According to DFT (PBE), CdSiNSb (space group P3m1) (ε_[1-100] = -0.75%, uniaxial) has an a of 3.893 Å, a unit-cell edge length c of 6.571 Å, a ρ_calc of 5.291 g/cm^3, a mean nearest-neighbour (NN) spacing of 2.090 Å, a minimum first-shell distance around Si of 1.711 Å and a distance from silicon to the furthest atom in its first coordination sphere of 1.711 Å.
According to DFT (PBEsol), CdMnSe2 (space group R-3m) (+1.2% biaxial strain in the (0001) plane) has an a of 3.909 Å, a unit-cell edge length c of 18.95 Å, a ρ_calc of 6.464 g/cm^3, a mean nearest-neighbour (NN) spacing of 2.721 Å, a minimum first-shell distance around Cd of 2.825 Å and a distance from cadmium to the furthest atom in its first coordination sphere of 2.825 Å.
At the PBE+D3(BJ) level, CdI2-type IrTe2 shows an a of 3.939 Å, a unit-cell edge length c of 5.289 Å, a ρ_calc of 10.46 g/cm^3, a mean nearest-neighbour (NN) spacing of 2.657 Å, a minimum first-shell distance around Ir of 2.657 Å and a distance from iridium to the furthest atom in its first coordination sphere of 2.657 Å. In experiments on it, a = 3.93, c = 5.393 Å (CdI2 type) and the density is 10.3 g/cm³ (X-ray density).
At the DFT (PBE) level, Mg2Cd3HgTe6 (space group Cm) shows an a of 20.24 Å, a b lattice parameter of 4.673 Å, a unit-cell edge length c of 9.320 Å, a ρ_calc of 5.234 g/cm^3, a mean nearest-neighbour (NN) spacing of 2.840 Å and a lattice angle β of the conventional cell of 103.3 degrees.
According to DFT (PBEsol), NbW2Si6 (space group Fmmm) has an a of 4.555 Å, a b lattice parameter of 7.927 Å, a unit-cell edge length c of 13.67 Å, a ρ_calc of 8.468 g/cm^3, a mean nearest-neighbour (NN) spacing of 2.619 Å and a minimum first-shell distance around W of 2.613 Å.
At the DFT (PBEsol) level, BaPt5 (space group P6/mmm) (biaxial ε_∥ = -0.5%, (11-20) plane) shows an a of 5.519 Å, a unit-cell edge length c of 4.275 Å, a ρ_calc of 16.30 g/cm^3, a mean nearest-neighbour (NN) spacing of 2.752 Å, a minimum first-shell distance around Ba of 3.179 Å and a distance from barium to the furthest atom in its first coordination sphere of 3.508 Å. Experiment gives unstrained BaPt5 (CaCu5 type, P6/mmm) a density of 16.21 g/cm³ (X-ray density, X-ray powder diffraction). Experiment gives unstrained BaPt5 (P6/mmm) a = 5.51, c = 4.34 Å (quoted from Pearson's handbooks).
According to DFT (PBEsol), SrIn2P2 (space group P6_3/mmc) (ε_[0001] = +3%, uniaxial) has an a of 4.068 Å, a unit-cell edge length c of 18.28 Å, a ρ_calc of 4.809 g/cm^3, a mean nearest-neighbour (NN) spacing of 2.714 Å, a minimum first-shell distance around Sr of 3.077 Å and a distance from strontium to the furthest atom in its first coordination sphere of 3.077 Å. Measurements on unstrained SrIn2P2 (hexagonal layered, P63/mmc) find a = 4.095, c = 17.812 Å (single crystal, quoted from earlier crystal growth work).
At the PBE+D3(BJ) level, BiInSb2Te6 (space group Cm) (ε_[010] = +1%, uniaxial) shows an a of 20.03 Å, a b lattice parameter of 4.353 Å, a unit-cell edge length c of 7.361 Å, a ρ_calc of 6.964 g/cm^3, a mean nearest-neighbour (NN) spacing of 3.007 Å and a minimum first-shell distance around Sb of 2.940 Å.
According to DFT (PBEsol), Ba2TiPbO6 (space group P4/mmm) has an a of 5.814 Å, a unit-cell edge length c of 4.158 Å, a ρ_calc of 7.393 g/cm^3 and a mean nearest-neighbour (NN) spacing of 2.177 Å.
At the DFT (PBEsol) level, BaSrTi2O6 (space group Amm2) (ε_[100] = -1%, uniaxial) shows an a of 7.766 Å, a b lattice parameter of 5.607 Å, a unit-cell edge length c of 5.624 Å, a ρ_calc of 5.651 g/cm^3, a mean nearest-neighbour (NN) spacing of 2.055 Å and a minimum first-shell distance around Ba of 2.743 Å.
At the r2SCAN meta-GGA level, Co2Ni (space group Cm) (ε_[001] = +3%, uniaxial) shows an a of 9.042 Å, a b lattice parameter of 2.440 Å, a unit-cell edge length c of 6.062 Å, a ρ_calc of 9.095 g/cm^3, a mean nearest-neighbour (NN) spacing of 2.428 Å and a minimum first-shell distance around Co of 2.419 Å.
According to DFT (PBEsol), SiGe7 (space group P-43m) (biaxial ε_∥ = -1.6%, (111) plane) has an a of 5.604 Å, a ρ_calc of 5.063 g/cm^3, a mean nearest-neighbour (NN) spacing of 2.410 Å, a minimum first-shell distance around Ge of 2.393 Å, a distance from germanium to the furthest atom in its first coordination sphere of 2.453 Å and an out-of-plane strain normal to (111) of 0.665 %.
According to r2SCAN meta-GGA, HgZn5Te6 (space group Cm) (biaxial ε_∥ = -2%, (100) plane) has an a of 7.641 Å, a b lattice parameter of 12.86 Å, a unit-cell edge length c of 7.426 Å, a ρ_calc of 6.219 g/cm^3, a mean nearest-neighbour (NN) spacing of 2.629 Å and a minimum first-shell distance around Te of 2.603 Å.
According to DFT (PBE), HfTa2C2Si (space group P3m1) has an a of 3.234 Å, a unit-cell edge length c of 9.060 Å, a ρ_calc of 11.99 g/cm^3 and a mean nearest-neighbour (NN) spacing of 2.299 Å.
At the DFT (PBEsol) level, TlBiSeTe (space group R3m) (biaxial ε_∥ = -1%, (0001) plane) shows an a of 4.325 Å, a unit-cell edge length c of 22.95 Å, a ρ_calc of 8.307 g/cm^3, a mean nearest-neighbour (NN) spacing of 3.048 Å, a minimum first-shell distance around Se of 2.985 Å and a distance from selenium to the furthest atom in its first coordination sphere of 3.133 Å.
According to DFT (PBE), Sn3Ge3N8 (space group P-6) (biaxial ε_∥ = +2%, (0001) plane) has an a of 8.682 Å, a unit-cell edge length c of 3.257 Å, a ρ_calc of 5.359 g/cm^3, a mean nearest-neighbour (NN) spacing of 1.927 Å, a minimum first-shell distance around Sn of 2.027 Å and a distance from tin to the furthest atom in its first coordination sphere of 2.109 Å.
At the DFT (PBEsol) level, HfMoCN (space group Pm) (biaxial ε_∥ = +1%, (001) plane) shows an a of 5.314 Å, a b lattice parameter of 5.869 Å, a unit-cell edge length c of 5.255 Å, a ρ_calc of 10.57 g/cm^3, a mean nearest-neighbour (NN) spacing of 2.086 Å and a minimum first-shell distance around Hf of 2.091 Å.
According to PBE+D3(BJ), Sn3S2Se4 (space group R3) has an a of 6.550 Å, a unit-cell edge length c of 17.85 Å, a ρ_calc of 5.527 g/cm^3, a mean nearest-neighbour (NN) spacing of 2.654 Å, a minimum first-shell distance around S of 2.611 Å and a distance from sulfur to the furthest atom in its first coordination sphere of 2.614 Å.
At the DFT (PBE) level, Sn2CSe6 (space group C222) (at 4.5 GPa) shows an a of 5.885 Å, a b lattice parameter of 12.84 Å, a unit-cell edge length c of 7.179 Å, a ρ_calc of 4.427 g/cm^3, a mean nearest-neighbour (NN) spacing of 2.227 Å and a minimum first-shell distance around C of 1.968 Å.
At the DFT (PBEsol) level, ScGeSe2I (space group I-4m2) (biaxial ε_∥ = -2.4%, (001) plane) shows an a of 4.113 Å, a unit-cell edge length c of 16.80 Å, a ρ_calc of 4.701 g/cm^3, a mean nearest-neighbour (NN) spacing of 2.649 Å, a minimum first-shell distance around Se of 2.544 Å and a distance from selenium to the furthest atom in its first coordination sphere of 2.704 Å.
At the DFT (PBEsol) level, TiTaSi4 (space group Amm2) shows an a of 3.573 Å, a b lattice parameter of 3.528 Å, a unit-cell edge length c of 13.58 Å, a ρ_calc of 6.621 g/cm^3, a mean nearest-neighbour (NN) spacing of 2.503 Å and a minimum first-shell distance around Ta of 2.609 Å.
At the DFT (PBE) level, bcc Mo shows an a of 3.160 Å, a ρ_calc of 10.10 g/cm^3 and a mean nearest-neighbour (NN) spacing of 2.737 Å. In the lab, Mo (Im-3m) shows a = 3.15 Å and a density of 10.2 g/cm³ (bc cubic, 293 K).
At the PBE+D3(BJ) level, BaSnF4 (space group P4/nmm) (+3% uniaxial strain along [110]) shows an a of 4.442 Å, a unit-cell edge length c of 10.74 Å, a ρ_calc of 5.207 g/cm^3, a mean nearest-neighbour (NN) spacing of 2.346 Å, a minimum first-shell distance around F of 2.087 Å and a distance from fluorine to the furthest atom in its first coordination sphere of 2.644 Å. In experiments on unstrained BaSnF4 (P4/nmm), a = 4.356 Å (powder, X-ray diffraction). In experiments on unstrained BaSnF4 (tetragonal, P4/nmm), the density is 5.15 g/cm³ (X-ray density).
According to DFT (PBEsol), KScZr2O6 (space group Amm2) has an a of 8.196 Å, a b lattice parameter of 5.684 Å, a unit-cell edge length c of 5.979 Å, a ρ_calc of 4.322 g/cm^3, a mean nearest-neighbour (NN) spacing of 2.085 Å and a minimum first-shell distance around K of 2.846 Å.